Simulation summary

Within PBE0, CaSc2O4 [Cmcm] is found to have a computed band-gap energy of 5.27 eV.

Within DD-RSH-CAM with spin-orbit coupling, Ba$_{2}$Y$_{2}$O$_{5}$ [Pbam] is found to have a computed band-gap energy of 5.70 eV.

Within an optimally tuned hybrid with spin-orbit coupling, Cu2ZnSiSe2S2 [C2] is found to have a computed band-gap energy of 2.25 eV.

ordered LiSn$_{0.5}$Ge$_{0.5}$S$_{2}$ [I$\bar{4}$2m] was studied in hybrid DFT (HSE06), where its computed band-gap energy equals 2.41 eV.

Ag$_{2}$SnTe$_{2}$Se [Cmc2$_{1}$] was studied in DFT (r2SCAN), where its computed band-gap energy equals 0.16 eV.

Within DD-RSH-CAM with spin-orbit coupling, wurtzite zinc telluride [P6$_{3}$mc] is found to have a computed band-gap energy of 2.51 eV. In experiments on ZnTe (P63mc), the band gap is 2.3 eV (nanostructure, micro-photoluminescence of single nanowires at room temperature).

Within DFT (r2SCAN), K$_{3}$VO$_{4}$ (potassium orthovanadate) [P2$_{1}$3] is found to have a computed band-gap energy of 4.50 eV.

Within hybrid DFT (HSE06), MgAl2S4 [P-3m1] is found to have a computed band-gap energy of 2.99 eV. Experimentally, MgAl2S4 (Pnma) has a band gap of 4.33 eV (single crystal, 13 K, optical absorption).

baddeleyite-type tantalum oxynitride was studied in hybrid DFT (HSE06), where its computed band-gap energy equals 3.14 eV. As measured, TaON (P21/c) has an optical gap of 2.4 eV (at an unstated temperature, by diffuse reflectance).

HgC$_{4}$F$_{6}$ [P$\bar{1}$] was studied in hybrid DFT (HSE06), where its computed band-gap energy equals 4.98 eV.

monoclinic lithium metavanadate [C2/c] was studied in DD-r²SCANH, where its computed band-gap energy equals 5.90 eV. In experiments on LiVO3 (C2/c), the band gap is 3.1 eV (powder, 295 K, diffuse reflectance).

ordered CuGa$_{0.5}$Al$_{0.5}$O$_{2}$ [P$\bar{3}$m1] was studied in DD-RSH-CAM with spin-orbit coupling, where its computed band-gap energy equals 3.66 eV. As measured, CuGa0.5Al0.5O2 (alloy, R-3m) has a band gap of 2.84 eV (optical absorption).

DyCu6O8Cl [Fm-3m, cubic] was studied in hybrid DFT (HSE06) (remark: 4f levels left out), where its computed band-gap energy equals 0.00 eV.

LaNb$_{7}$O$_{19}$ [P321] was studied in r²SCAN+rVV10, where its computed band-gap energy equals 2.65 eV.

AuSn5Se4 [I4/mmm] was studied in r²SCAN+rVV10, where its computed band-gap energy equals 0.00 eV.

CaMg$_{2}$F$_{6}$ [C2/m] was studied in hybrid DFT (HSE06), where its computed band-gap energy equals 9.35 eV.

cotunnite-type strontium hydride was studied in hybrid DFT (HSE06), where its computed band-gap energy equals 4.13 eV.

In$_{5}$As$_{3}$S$_{3}$ [Pmm2] was studied in DD-r²SCANH with spin-orbit coupling, where its computed band-gap energy equals 1.19 eV.

KBa$_{2}$LaF$_{8}$ [I4/mmm] was studied in hybrid DFT (HSE06), where its computed band-gap energy equals 8.85 eV.

Within DD-r²SCANH with spin-orbit coupling, La$_{2}$TiO$_{5}$ [Pnma] is found to have a computed band-gap energy of 6.07 eV.

CdC$_{6}$O$_{2}$N$_{10}$H$_{8}$ [P2$_{1}$/c] was studied in hybrid DFT (HSE06), where its computed band-gap energy equals 5.98 eV.

Within hybrid DFT (HSE06), Sc$_{4}$Ga$_{2}$O [Fd$\bar{3}$m] is found to have a computed band-gap energy of 0.00 eV.

Within r²SCAN+rVV10, Sr2Cu2ZrS5 [C2/m] is found to have a computed band-gap energy of 0.24 eV.

BaGa2O3S [Imm2] was studied in r²SCANh, where its computed band-gap energy equals 4.35 eV.

Within DFT-PBEsol, BaZn$_{2}$O$_{3}$ [Cmc2$_{1}$] is found to have a computed band-gap energy of 1.87 eV.

CaSnGeO5 [C2/c] was studied in an optimally tuned hybrid with spin-orbit coupling, where its computed band-gap energy equals 5.56 eV.

Ag$_{2}$CdGeTe$_{2}$Se$_{2}$ [C2] was studied in hybrid DFT (HSE06), where its computed band-gap energy equals 0.96 eV.

Li3Sn4Se8 [C2/m] was studied in r²SCAN+rVV10, where its computed band-gap energy equals 0.00 eV.

Within hybrid DFT (HSE06), BaSrHfZrO6 [F-43m] is found to have a computed band-gap energy of 5.00 eV.

NaSi (sodium silicide) [C2/c] was studied in hybrid DFT (HSE06), where its computed band-gap energy equals 1.68 eV.

MgHg2CdS4 [I-42m] was studied in G0W0 with spin-orbit coupling, where its computed band-gap energy equals 1.88 eV.

BiWSbO$_{6}$ [C2] was studied in hybrid DFT (HSE06), where its computed band-gap energy equals 3.35 eV.